Simulation summary

Task: estimate the GGA-PBEsol result for CaAg4P2 [R-3m, no. 166].
Answer: formation energy -0.3 eV per atom

Q: What does rev-vdW-DF2 give for Sn2TeO6 [P-31m]?
A: The theoretical min. direct gap is 2.132 eV.

Q: What does BEEF-vdW give for Er2SbSe [R-3m, no. 166] (on the lattice of Sc2SbSe)?
A: The net magnetic moment μ is 1.2 μ_B/atom.

Q: What does SevenNet-l3i5+D3(BJ) (machine-learned potential) give for CaInAlSe4 [I-4, no. 82] (+1% biaxial strain in the (100) plane)?
A: The atomic volume is 28 Å3/atom.

Q: What does SevenNet-l3i5 (machine-learned potential) give for SrBiFeNbO6 [R3, no. 146] (-2.25% biaxial strain in the (0001) plane)?
A: The atomic volume is 14 Å3/atom.

Task: estimate the MACE-MPA-0 (machine-learned potential) result for Co2AgNi [P4/mmm, no. 123] (remark: without LO-TO splitting).
Answer: highest-frequency Γ mode without LO–TO splitting 234 1/cm

Q: What does HSE06 give for Fe4IrCoSi2 [P-4m2]?
A: The formation energy is -0.4 eV per atom.

Task: estimate the BEEF-vdW result for Na5PO4Te [P4/nmm, no. 129].
Answer: polycrystalline shear modulus in the Voigt-Reuss-Hill approximation 19.47 GPa, E_VRH 49.69 GPa, stiffness matrix element C11 56.91 GPa, stiffness matrix element C12 31.81 GPa and stiffness matrix element C13 27.39 GPa

Task: estimate the HISS result for AlCo [Pnma, no. 62].
Answer: atomic volume 11 Å3/atom

Task: estimate the SevenNet-0 (machine-learned potential) result for ordered ZnSe0.2Te0.8 [I-4, no. 82].
Answer: atomic volume 28 Å3/atom

Q: What does MACE-MPA-0 (machine-learned potential) give for Mo2CrTiN4 [P-3m1, no. 164]?
A: The polycrystalline shear modulus in the Voigt-Reuss-Hill approximation is 171.4 GPa, the E_VRH is 447.9 GPa, the stiffness matrix element C11 is 604.2 GPa, the stiffness matrix element C12 is 256.5 GPa, the stiffness matrix element C13 is 264.0 GPa and the stiffness matrix element C33 is 703.5 GPa.

Task: estimate the rev-vdW-DF2 result for HfPd [P4/nmm, no. 129].
Answer: formation energy -0.6 eV per atom
In the lab, HfPd (Cmcm) shows a formation enthalpy of -134.8 kJ/mol (high-temperature mixing calorimetry at 1400 K).

Task: estimate the MACE-MPA-0 (machine-learned potential) result for Ba4Bi2S [I4/mmm, no. 139] (at 3 GPa).
Answer: atomic volume 41 Å3/atom

Q: What does r²SCAN give for Hf5C4S [R-3m, no. 166]?
A: The crystal density is 11.95 g/cm3, the mean distance to the closest neighbouring atom is 2.312 Å, the lattice parameter along the a axis is 3.335 Å, the c-axis length is 42.10 Å and the mean S-site bond distance (CN = 6) is 2.677 Å.

Q: What does SevenNet-l3i5 (machine-learned potential) give for Rb3TeO3F3 [R3, no. 146] (remark: without LO-TO splitting)?
A: The highest-frequency Γ mode without LO–TO splitting is 738 1/cm.

Q: What does r²SCAN give for AlTa3C4 [C2/m]?
A: The crystal density is 11.89 g/cm3, the mean distance to the closest neighbouring atom is 2.183 Å, the lattice parameter along the a axis is 10.36 Å, the lattice parameter b is 3.122 Å, the c-axis length is 5.418 Å and the conventional-cell β is 99.76 °.